According to PBE, monoclinic Ni<sub>3</sub>Co<sub>2</sub>Fe<sub>5</sub> (P2/m) has a mean density of states in a window of roughly ±0.2 eV centred on E<sub>F</sub> of 0.950 states/eV per atom, a near-E<sub>F</sub> spin polarization of -39.90 % and a largest local magnetic moment (spin contribution) of 2.550 μ_B.
At the PBE+U level, monoclinic Gd<sub>2</sub>Be<sub>2</sub>O<sub>5</sub> (C2/c) shows a magnetization M of 1.56 μB/atom.
According to PBEsol, L21 ZnNi<sub>2</sub>Ge has a softest optical mode frequency at q = 0 (negative if unstable) of 149.3 cm⁻¹.
At the PBE+D3(BJ) level, Hg2Sb2Te5 (P-3m1) (+2% biaxial strain in the (0001) plane) shows an average volume per atom of 30.0 Å³/atom.
According to PBEsol, cubic BiInCs<sub>2</sub>F<sub>6</sub> (Fm-3m) has a density of 5.218 g/cc, a mean nearest-neighbour distance of 2.520 Å, a unit-cell parameter a of 9.639 Å and an average nearest-neighbor distance at the 6-coordinate In site of 2.561 Å.
At the SevenNet-0+D3(BJ) (machine-learned potential) level, monoclinic ZrLa<sub>2</sub>BaO<sub>6</sub> (P2<sub>1</sub>/c) shows an average volume per atom of 17.0 Å³/atom.
According to PBE, Fe2TiO5 (Cmc21) (-1.5% uniaxial strain along [100]) has a longest center-to-vertex distance in the Ti coordination polyhedron of 2.116 Å and a strain averaged over the two transverse directions of 0.652 %.
At the PBE level, tetragonal Mg<sub>2</sub>Ag<sub>2</sub>CS (P4mm) shows a theoretical E<sub>g</sub> of 0.43 eV.
According to MACE-MPA-0 (machine-learned potential), monoclinic ZrHf<sub>2</sub>SiSe<sub>8</sub> (Cm) has an average volume per atom of 27.6 Å³/atom.
According to PET-OMAD-S+D3(BJ) (machine-learned potential), InGaSeTe (Cm) has a compression modulus of 33 GPa.
According to PBE, orthorhombic NbLuO<sub>4</sub> (Cmmm) has a density of 7.008 g/cc, a mean nearest-neighbour distance of 2.028 Å, a unit-cell parameter a of 6.894 Å, a unit-cell edge length b of 7.092 Å, a c lattice constant of 3.216 Å and an average nearest-neighbor distance at the 6-coordinate Lu site of 2.219 Å.
At the SevenNet-0 (machine-learned potential) level, hexagonal MoW<sub>2</sub>VS<sub>8</sub> (P-6m2) (remark: doubtful: it includes the strain energy of another functional's geometry) shows a heat of formation of -0.86 eV per atom.
According to r²SCAN, orthorhombic PbMg (Pmma) (+3% biaxial strain parallel to (001)) has a theoretical E<sub>g</sub> of 0.00 eV.
At the PBEsol level, tetragonal Sn<sub>3</sub>Cu (P4/mmm) shows an average volume per atom of 22.2 Å³/atom.
According to PET-OMat-S+D3(BJ) (machine-learned potential), orthorhombic Ag<sub>2</sub>O<sub>3</sub> (Fdd2) (ε_[001] = +0.8%, uniaxial) has an average volume per atom of 12.6 Å³/atom. Experiment gives unstrained Ag2O3 (Fdd2) a volume of 12.36 Å³/atom (diffraction).
At the PBE level, Cu4Zn4AsP3 (P-43m) (+1.5% biaxial strain in the (001) plane) shows an average volume per atom of 16.0 Å³/atom.
According to PBE, EuSrSeTe (R3m) (-4.5% uniaxial strain along [0001], other dimensions held) has a Fermi-surface average of v<sub>F</sub> of 1.300 10⁵ m/s, a largest local magnetic moment (spin contribution) of 6.598 μ_B, an E<sub>strain</sub> of 14.21 meV/atom and a uniaxial stress (+ tensile, − compressive) of -2.943 GPa.
At the PBEsol level, cubic AuFeV<sub>6</sub> (Pm-3) shows a unit-cell parameter a of 4.703 Å, a density of 8.915 g/cc, a mean nearest-neighbour distance of 2.344 Å, a shortest bond length from Fe to its first coordination sphere of 2.606 Å and a longest center-to-vertex distance in the Fe coordination polyhedron of 2.606 Å.
According to MACE-MPA-0+D3(BJ) (machine-learned potential), elpasolite CrKRb<sub>2</sub>F<sub>6</sub> has an average volume per atom of 18.0 Å³/atom. Experimentally, it has a volume of 17.14 Å³/atom (diffraction).
At the r²SCAN level, YTaO4 (I-4m2) (remark: doubtful) shows an electron band mass of 0.52 m_0.
According to revPBE+D3(BJ), a two-dimensional crystal of GaS has an electron affinity χ of 3.64 eV.
At the PBE level, ZrNbN2 (Imma) shows a theoretical E<sub>g</sub> of 0.00 eV.
At the optB88-vdW level, monoclinic Pt<sub>2</sub>TaTe<sub>6</sub> (C2/m) shows an average volume per atom of 28.7 Å³/atom.
At the PBEsol+D3 level, tetragonal Zn<sub>3</sub>SeTe<sub>2</sub> (I-4m2) shows a C<sub>33</sub> of 77.67 GPa, a C<sub>44</sub> of 34.38 GPa, a Voigt-Reuss-Hill Poisson ratio ν<sub>VRH</sub> of 0.314, a longitudinal wave velocity of the polycrystalline aggregate of 3.997 km/s, a transverse sound velocity v<sub>t</sub> of the polycrystalline aggregate of 2.083 km/s and a θ<sub>D</sub> from the mean sound velocity of 236.6 K.